HgGaF₄ (mercury gallium fluoride) (P2₁/c)
functional: HSE06
calculated band gap E_g: 4.17 eV

PbHfO₃ (lead hafnium oxide) (R3c)
functional: HSE06
calculated band gap E_g: 4.02 eV
experimental value: PbHfO3 (perovskite, Pbam): band gap = 3.4 eV (optical measurement)

AgTeI (P41)
functional: r²SCAN+rVV10
calculated band gap E_g: 0.95 eV

Li2GeI4 (Fmm2)
functional: HSE06
calculated band gap E_g: 1.96 eV

Cs₂GeCl₄ (Fmm2)
functional: HSE06
calculated band gap E_g: 2.77 eV

Ga(NH₃)F₃ (Aem2)
functional: HSE06+D3
calculated band gap E_g: 7.66 eV

NaTaOCl₄ (C2)
functional: HSE06
calculated band gap E_g: 4.04 eV

LiBi(CO₃)₂ (P2₁/m)
functional: DD-r²SCANH with spin-orbit coupling
calculated band gap E_g: 5.56 eV